Simulation summary

Experimentally, BeH2 (Ibam) has a volume of 8.09 Å³/atom (diffraction). SevenNet-l3i5 (machine-learned potential) gives trigonal beryllium dihydride (BeH₂) (P3₁21) a mean atomic volume of 8 Å^3/atom. In the lab, ZnTe (F-43m) at ambient pressure shows a band gap of 2.26 eV (bulk). HSE06@PBE predicts that hexagonal zinc telluride (ZnTe) (P6₃mc) (at 4 GPa) has a calculated minimum direct band gap of 2.615 eV. DFT-r2SCAN gives rhombohedral PbZnTe₂ (R3̄m) (at 3 GPa) a DOS near E_F (about ±0.2 eV) of 0.134 states/eV per atom. Measurements on Mn2Sb (Cu2Sb type, P4/nmm) find an ordered moment of 2.1 μB (for Mn, Mn1 site, antiparallel to Mn2). WC gives tetragonal dimanganese antimonide (Mn₂Sb) (P4/nmm) (spins ferromagnetic) a DOS near E_F (about ±0.2 eV) of 0.922 states/eV per atom, a spin polarisation in the vicinity of the Fermi level of -8.14 % and a highest spin magnetic moment among all atomic sites of 2.871 Bohr magnetons. CHGNet 0.3.0 (machine-learned potential) gives monoclinic TaW₆ (C2/m) (-3.6% biaxial strain in the (001) plane) a strain energy of 28.16 meV atom⁻¹ and an avg. in-plane stress (+ = tension) of -8.225 GPa. DFT (LDA) gives CeYCo4Si4 (C2/m) (+2% biaxial strain in the (001) plane) a strain energy of 9.960 meV atom⁻¹ and an avg. in-plane stress (+ = tension) of 5.668 GPa. DFT-r2SCAN predicts that tetragonal Hf₂ZrNbS₈ (P4̄m2) (remark: doubtful) has a DOS near E_F (about ±0.4 eV) of 0.302 states/eV per atom. optB88-vdW gives monoclinic VNbO₄ (P2₁/c) a DOS near E_F (about ±0.4 eV) of 0.435 states/eV per atom, a spin polarisation in the vicinity of the Fermi level of 70.95 % and a highest spin magnetic moment among all atomic sites of 1.625 Bohr magnetons. DFT-r2SCAN gives trigonal HfTiVN₃ (P3m1) a lattice parameter a of 3.069 Å, a unit-cell edge length c of 7.326 Å, a ρ of 8.873 g/cm^3, a mean nearest-neighbour distance of 2.134 Å, a shortest Hf nearest-neighbour distance of 2.179 Å and a longest Hf–X distance (X = first-shell neighbor) of 2.209 Å. DFT-PBE predicts that TiMoN2 (R-3m) has a DOS near E_F (about ±0.2 eV) of 0.555 states/eV per atom and a Fermi velocity averaged over the Fermi surface of 5.170 10⁵ m/s. SevenNet-l3i5 (machine-learned potential) gives orthorhombic BeCo₂O₃ (Imm2) a mean atomic volume of 11 Å^3/atom. rev-vdW-DF2 gives hexagonal SnWSe₄ (P6̄m2) a formation energy per atom of -0.2 eV/atom. DFT-PBEsol gives In3GaN3As (P3m1) (-1% biaxial strain in the (11-20) plane) a lowest zone-centre optic mode frequency (negative when imaginary) of 25.33 cm-1. PET-MAD-S 1.6 (machine-learned potential) predicts that rhombohedral In₅N₄As (R3m) has a G_VRH of 38.42 GPa, a Young's modulus (Voigt–Reuss–Hill average) of 103.2 GPa, a C11 of 167.3 GPa, a C12 of 86.18 GPa, a C13 of 69.01 GPa and a C33 of 207.8 GPa. DFT-PBEsol predicts that WP (P-6m2) has a C13 of 186.9 GPa, a C33 of 549.9 GPa, a C44 of 191.3 GPa, a VRH Poisson's ratio of 0.254, an isotropic aggregate V_P of 6.084 km/s and an aggregate shear-wave velocity V_S of 3.495 km/s. rev-vdW-DF2 predicts that rhombohedral ordered Sn₀.₂Ge₀.₁Si₀.₇ (R3m) (-1.5% biaxial strain in the (0001) plane) has a DOS near E_F (about ±0.2 eV) of 0.088 states/eV per atom, a strain energy of 5.369 meV atom⁻¹ and an avg. in-plane stress (+ = tension) of -2.395 GPa. rSCAN predicts that tetragonal PdHgPb₄ (I422) (+2% uniaxial strain along [001], other dimensions held) has a DOS near E_F (about ±0.2 eV) of 0.399 states/eV per atom. DFT-r2SCAN gives GaAl2As3 (I-4m2) (remark: doubtful) a m_e* of 0.14 m_0. Experiment gives Si0.5Ge0.5 (diamond-type random alloy, Fd-3m) a highest zone-centre phonon of 490 cm⁻¹ (film, 300 K, Raman scattering). DFT-PBE predicts that 2H-Si₀.₅Ge₀.₅ (-3.6% uniaxial strain along [0001]) (remark: doubtful; without LO-TO splitting) has a top zone-centre optical mode of 403 cm-1. DFT-PBE gives tetragonal TaVN₂ (P4/mmm) (on the lattice of TaNbN2) (remark: doubtful) a DOS near E_F (about ±0.2 eV) of 0.859 states/eV per atom. GFN1-xTB (tight binding) predicts that cubic ordered Sn₀.₂₅Si₀.₇₅C (P4̄3m) (+1% uniaxial strain along [111], other dimensions held) has a lowest zone-centre optic mode frequency (negative when imaginary) of 187.9 cm-1. DFT (LDA) gives monoclinic CdMnS₂ (Cm) (remark: doubtful) an orientationally averaged effective hole mass (harmonic average) of 1.147 m_0. GW (G0W0 from PBE) gives trigonal ordered Sc₀.₅Ga₀.₅N (P3m1) (on the lattice of AlGaN2) a calculated band gap E_g of 4.0 eV. PET-OMat-S+D3(BJ) (machine-learned potential) predicts that trigonal ordered Cd₀.₅Hg₀.₅S₀.₅Te₀.₅ (P3m1) (-0.8% biaxial strain in the (0001) plane) (remark: without LO-TO splitting) has a top zone-centre optical mode of 258 cm-1.